Crystal  Space group  Case  Theory  Result  measured
CrO2  Pbcn  -  GGA-PBEsol  volume 9.2 Å³ per atom  CrO2 (P42/mnm): volume = 9.50 Å³/atom (diffraction)
HfWN2  P-6m2  +2.4% biaxial strain in the (0001) plane  GGA-PBEsol  theoretical band gap 0.00 eV  -
tetragonal NaKH2  P4/mmm  -  DFT-LDA  volume 17.1 Å³ per atom  -
2H-CuGaO2  P63/mmc  -  vdW-DF2  bulk modulus 118 GPa  CuGaO2 (delafossite, R-3m): bulk modulus = 202 GPa (powder)
cubic HfGe  Fm-3m  -  TPSS  density of states within about 0.2 eV of the Fermi level 0.260 states/eV per atom; mean Fermi velocity 4.958 10⁵ m/s  -
monoclinic MoFePSb  Pm  -  GGA-PBE  magnetic moment 0.26 μB per atom  -
rhombohedral Cd2SeTe  R3m  -2% biaxial strain in the (0001) plane  PET-OMAD-S (machine-learned potential)  volume 30.4 Å³ per atom  -
WSSe  -  ultrathin sheet  r2SCAN+SOC  theoretical smallest direct gap 1.457 eV  -
trigonal AlGaNP  P3m1  -1.2% uniaxial strain along [11-20]  GGA-PBEsol  volume 15.4 Å³ per atom  -
monoclinic Ni2PdPtGe4  Pm  -  GGA-PBEsol  volume 14.7 Å³ per atom  -
InN  -  -  DFT-LDA  formation energy -0.21 eV per atom  formation enthalpy = -4.8 kcal/mol (298 K)
HgMg3S4  P3m1  -  PBE+D3(BJ)  hole mass (harmonic mean over directions) 0.494 m_e  -